{"formula": "wurtzite GaP", "sg": "P63mc", "xc": "MACE-MPA-0 (machine-learned potential)", "bulk modulus [GPa]": 81, "measured": "GaP (F-43m): bulk modulus 89.3 GPa"}
{"formula": "Co2PtNiSi4", "sg": "Pm, no. 6", "xc": "GFN1-xTB (tight binding)", "remark": "doubtful: it relaxed to a cell whose proportions differ from the given one's by over 8%", "bulk modulus [GPa]": 144}
{"formula": "Ag2In2SSe3", "sg": "C2, no. 5", "xc": "MACE-MPA-0 (machine-learned potential)", "bulk modulus [GPa]": 42}
{"formula": "HgBe3S2Se2", "sg": "Pmm2, no. 25", "xc": "GGA-PBEsol", "bulk modulus [GPa]": 78}
{"formula": "SrHfO3", "sg": "Pm-3m", "case": "on the lattice of SrMoO3", "xc": "PET-OMat-S (machine-learned potential)", "bulk modulus [GPa]": 203}
{"formula": "Cd2ZnSe3", "sg": "P3m1", "xc": "Stillinger-Weber (force field)", "bulk modulus [GPa]": 58}
{"formula": "LiBiS2", "sg": "R-3m, no. 166", "xc": "PET-OMat-S (machine-learned potential)", "bulk modulus [GPa]": 43}
{"formula": "ThCo2", "sg": "Fd-3m, no. 227", "xc": "GGA-PBEsol", "bulk modulus [GPa]": 164}
{"formula": "Sr2GaAsN4", "sg": "P4mm, no. 99", "xc": "PET-OMat-S (machine-learned potential)", "bulk modulus [GPa]": 104}
{"formula": "L12 La3In", "xc": "r²SCAN", "bulk modulus [GPa]": 39}
{"formula": "Ni3N4", "sg": "Fd-3m, no. 227", "case": "in the Ni3O4 lattice", "xc": "PET-OMAD-S (machine-learned potential)", "bulk modulus [GPa]": 198}
{"formula": "2H-silicon carbide", "case": "initialized in the wurtzite phase", "xc": "WC", "bulk modulus [GPa]": 219, "measured": "SiC (β (3C), F-43m): bulk modulus 225 GPa (298 K, from elastic constants)"}
{"formula": "iron(III) niobate", "sg": "Cmmm, no. 65", "xc": "MACE-MPA-0 (machine-learned potential)", "remark": "not the ground state", "bulk modulus [GPa]": 197}
{"formula": "rocksalt indium nitride", "xc": "SCAN", "bulk modulus [GPa]": 197, "measured": "bulk modulus 170 GPa"}
{"formula": "Li3Fe3PdO8", "sg": "R-3m, no. 166", "xc": "PET-OMat-S (machine-learned potential)", "bulk modulus [GPa]": 100}
{"formula": "molybdenum", "xc": "rSCAN", "bulk modulus [GPa]": 275, "measured": "bulk modulus 261 GPa (293 K)"}
{"formula": "Mo4S7Se", "sg": "P3m1, no. 156", "xc": "SevenNet-l3i5+D3(BJ) (machine-learned potential)", "bulk modulus [GPa]": 61}
{"formula": "B2 NiAl", "sg": "Pm-3m", "xc": "AM05", "bulk modulus [GPa]": 173, "measured": "bulk modulus 166 GPa"}
{"formula": "Cs4BiNbCl12", "sg": "R-3m", "xc": "PET-OMat-S (machine-learned potential)", "bulk modulus [GPa]": 5}
{"formula": "InAl2Sb2As", "sg": "P3m1, no. 156", "xc": "GGA-PBEsol", "bulk modulus [GPa]": 54}
{"formula": "rocksalt magnesium telluride", "xc": "GGA-PBEsol", "bulk modulus [GPa]": 50}
{"formula": "Ga6P4SbAs", "sg": "Pm, no. 6", "xc": "PET-MAD-S 1.6+D3(BJ) (machine-learned potential)", "bulk modulus [GPa]": 72}
{"formula": "TaNbMoSi6", "sg": "P2, no. 3", "xc": "PET-MAD-S 1.6 (machine-learned potential)", "bulk modulus [GPa]": 177}
{"formula": "ReSSe", "sg": "R3m", "xc": "PBE+D3(BJ)", "bulk modulus [GPa]": 57}